First-principles data

With r²SCAN, we obtain for BeCN2 (I-42d) a V/N of 9.4 A^3/atom. With HSE06, we obtain for Ag₂LaNaCl₆ (R3, No. 146) (at p = 6 GPa) a V/N of 23.4 A^3/atom. With r²SCAN, we obtain for Cr₃S₄ (R3̄, No. 148) a V/N of 16.1 A^3/atom. When Cr3S4 (C2/m) is measured, the volume is 15.71 Å³/atom (diffraction). With HSE06+D3, we obtain for C₄H₂₀Cl₆Ir₂O₆ (P1̄, No. 2) a V/N of 11.1 A^3/atom. Calculations on GaNi₃ (I4/mmm, No. 139) (+0.75% uniaxial strain parallel to [110]) with PBEsol yield a V/N of 11.0 A^3/atom. Calculations on C8H6BrN (P-1) with PET-OMAD-S+D3(BJ) (machine-learned potential) yield a V/N of 10.8 A^3/atom. As measured, it has a volume of 12.22 Å³/atom (296 K, diffraction). Calculations on CuNi2AuIn2 (Cmmm) (+3% uniaxial strain along [001]) with PET-OMAD-S (machine-learned potential) yield a V/N of 17.0 A^3/atom. Calculations on ordered Ge₀.₇₅Sn₀.₂₅ (Fm3̄m, No. 225) with LAK yield a V/N of 21.9 A^3/atom. With GFN1-xTB (tight binding), we obtain for Al₅PAs₃Sb (Imm2, No. 44) (20% unlike-species pairs, Imm2 ordering) a V/N of 22.2 A^3/atom. Calculations on Sn₂CuPd₂Au (P3m1, No. 156) (-0.5% uniaxial strain parallel to [11̄00]) with PBEsol yield a V/N of 16.7 A^3/atom. Calculations on Ni₂Sc₃Si₃ (Cmcm, No. 63) with PBE yield a V/N of 15.8 A^3/atom. When it is measured, the volume is 15.80 Å³/atom (diffraction). With HSE12, we obtain for Rh₂Nb (Fd3̄m, No. 227) a V/N of 15.1 A^3/atom.